Calculated properties

We ran GGA-PBEsol on rock-salt InN in Fm-3m and found that its bulk modulus B0 is 179 GPa. In the lab, it shows a bulk modulus of 170 GPa.
We ran r²SCAN on Mn2Tc2O7 in I41/amd and found that its computed lowest unoccupied minus highest occupied band energy on the Brillouin-zone sampling grid (can exceed the band gap, 0 if smaller than 0.1 eV) is 0.00 eV.
We ran SCC-DFTB (tight binding) on diamond (C) (+1.2% biaxial strain in the (001) plane) and found that its computed direct band gap is 6.419 eV. In the lab, unstrained C (diamond, Fd-3m) shows a smallest direct gap of 7.02 eV (single crystal, 295 K, type IIb, optical).
When cubic ZnMn3Rb4F12 in Im-3m is calculated with PBE+U, the ΔHf is -2.97 eV per atom.